According to SCAN, PdSb2 (Pnnm) (-2.4% uniaxial strain along [010]) has a volume of 23.2 Å³/atom. When unstrained PdSb2 (Pa-3) is measured, the volume is 22.45 Å³/atom (diffraction).
According to PET-OMAD-S (machine-learned potential), monoclinic barium molybdate (BaMoO4) (P2_1/m) has a volume of 17.1 Å³/atom. Measurements on BaMoO4 (I41/a) find a volume of 16.67 Å³/atom (298 K, diffraction).
According to r2SCAN+rVV10, CuSi2P3 (Cm) has a volume of 17.7 Å³/atom.
According to r²SCAN, tetragonal Rh4V3Ta (I4/mmm) has a volume of 14.0 Å³/atom.
At the r2SCAN-L level, Ag3In2GaTe6 (C2) shows a volume of 33.3 Å³/atom.
According to LDA, tetragonal Cu2Ni (I4/mmm) has a volume of 10.5 Å³/atom.
At the LDA level, Hf3Te2 (I4/mmm) (+1.5% uniaxial strain along [100]) shows a volume of 23.3 Å³/atom.
According to PBEsol, trigonal SbGa3N2As2 (P3m1) has a volume of 16.8 Å³/atom.
At the BEEF-vdW level, Pt2AuCu2 (C2/m) shows a volume of 15.1 Å³/atom.
At the r²SCAN level, Ca2VO3 (Immm) shows a volume of 12.3 Å³/atom.
According to LDA, RbNaMg2As2 (P4mm) has a volume of 25.1 Å³/atom.
At the PBEsol level, monoclinic AlAg3La (Cm) shows a volume of 20.7 Å³/atom.
According to r²SCAN, trigonal Pt2TiLaGe2 (P-3m1) has a volume of 19.2 Å³/atom.
According to r²SCAN, orthorhombic In2CdAg3Pd3Pt3 (Cmm2) has a volume of 16.7 Å³/atom.
At the SevenNet-l3i5 (machine-learned potential) level, tetragonal AgIr2Mg3 (P4/mmm) shows a volume of 15.8 Å³/atom.
According to PBEsol, orthorhombic IrTa (Cmcm) has a volume of 16.1 Å³/atom. Measurements on IrTa (Pmma) find a volume of 15.47 Å³/atom (diffraction).
At the AM05 level, HgCd4Se5 (R3m) shows a volume of 29.3 Å³/atom.
According to Stillinger-Weber (force field), 4H-zinc sulphide (P6_3mc) (-0.8% axial strain in the [0001] direction) has a volume of 19.7 Å³/atom. As measured, unstrained ZnS (4-layer polytype, P63mc) has a volume of 19.81 Å³/atom (diffraction).
According to r2SCAN+rVV10, monoclinic manganese tantalate (MnTa2O6) (C2/m) has a volume of 12.5 Å³/atom. In the lab, MnTa2O6 (Pbcn) shows a volume of 11.71 Å³/atom (diffraction).
According to HSE06, cubic CaSr3O4 (Pm-3m) (+1% axial strain in the [001] direction) has a volume of 16.5 Å³/atom.
According to r²SCAN, monoclinic Mo2ZrHfN4 (P2/m) has a volume of 11.0 Å³/atom.
According to r²SCAN, rhombohedral InRh2Fe (R-3m) (-1% (0001) biaxial strain) (remark: not the ground state) has a volume of 14.8 Å³/atom.
According to MACE-MPA-0 (machine-learned potential), hexagonal Al3Cu2La (P6/mmm) has a volume of 17.9 Å³/atom.
According to PBEsol, monoclinic AgCu3Ba2O4 (C2/m) (at p = 1.5 GPa) has a volume of 16.2 Å³/atom.
At the MS2 level, cubic InCuNi (F-43m) shows a volume of 15.9 Å³/atom.
At the LDA level, Hf4AlC2As (P-6m2) shows a volume of 15.6 Å³/atom.
According to MS1, tetragonal CuKH2 (I-42d) has a volume of 13.7 Å³/atom.
According to HSE06, orthorhombic TlNa2Cl3 (Immm) has a volume of 27.0 Å³/atom.
At the PBEsol level, hexagonal NiHf6Ge2 (P-62m) shows a volume of 18.5 Å³/atom.
At the r²SCAN level, tetragonal GaPd8 (I4/mmm) shows a volume of 14.8 Å³/atom.
According to PBEsol, rhombohedral Al3InBN5 (R3m) has a volume of 10.5 Å³/atom.
At the PBEsol0 level, trigonal InBNP (P3m1) (at p = 5 GPa) shows a volume of 13.1 Å³/atom.